ZnCu2GeSe3Te [Cm] by GGA-PBEsol -> volume 23 Å³ per atom
CaMgW2O8 [I-4] by HSE -> volume 12 Å³ per atom
Sr4Pd4Au4As4BiSb3 [I4mm] by GGA-PBEsol -> volume 23 Å³ per atom
S [C2221] by MACE-MPA-0+D3(BJ) (machine-learned potential) (remark: doubtful: it relaxed to a cell whose proportions differ from the given one's by over 8%) -> volume 26 Å³ per atom [measured: S (Fddd): volume 26.15 Å³/atom (293 K, diffraction)]
Fe5Ir7 [Cmmm] by PET-OMat-S (machine-learned potential) (remark: not the ground state) -> volume 13 Å³ per atom
PdCo3 [Pm-3m] by r²SCAN -> volume 12 Å³ per atom
CoW2 [I4/mcm] by GGA-PBEsol -> volume 14 Å³ per atom
ZrNbSn2Se8 [Pm] by rev-vdW-DF2 -> volume 26 Å³ per atom
YZr5In6 [Immm] by SevenNet-l3i5 (machine-learned potential) -> volume 23 Å³ per atom
LiTlHgTe2 [C2/m] by PET-OMAD-S (machine-learned potential) -> volume 30 Å³ per atom
Pd3Ag5 [C2/m] by r²SCAN -> volume 16 Å³ per atom
SnHgCu2SeTe3 [Cm] by r²SCAN -> volume 29 Å³ per atom
SiO2 [P6322] by GGA-PBEsol -> volume 16 Å³ per atom [measured: SiO2 (P3221): volume 13.03 Å³/atom (diffraction)]
CuPt2Co2 [Imm2] by SevenNet-0 (machine-learned potential) -> volume 13 Å³ per atom
Mg3La2YAg3 [Amm2] by PET-OMat-S (machine-learned potential) -> volume 26 Å³ per atom
AuMg2BaSi [I4mm] by GGA-PBEsol -> volume 24 Å³ per atom